DFT results

In experiments on CuInO2 (R-3m) at ambient pressure, the volume is 13.60 Å³/atom (diffraction). Calculations on tetragonal CuInO$_2$ (copper indium oxide) (space group P4mm) (under 6 GPa) with SevenNet-0 (machine-learned potential) (remark: doubtful) yield a volume per atom of 11.2 Å³/atom.
With MACE-MPA-0 (machine-learned potential), we obtain for tetragonal Sr$_2$FeNbO$_6$ (strontium iron niobate) (space group P4/mmm) ((110) plane strained biaxially by +4.5%) a volume per atom of 14.0 Å³/atom.
With GGA-PBE, we obtain for hexagonal C$_3$GeSi$_2$ (space group P6$_3$mc) ((11$\bar{2}$0) plane strained biaxially by -1.6%) a volume per atom of 10.8 Å³/atom.
Calculations on monoclinic Ga$_3$NP$_2$ (space group Cc) (ε_[100] = +1%, uniaxial) with PET-MAD-S 1.6 (machine-learned potential) yield a volume per atom of 16.9 Å³/atom.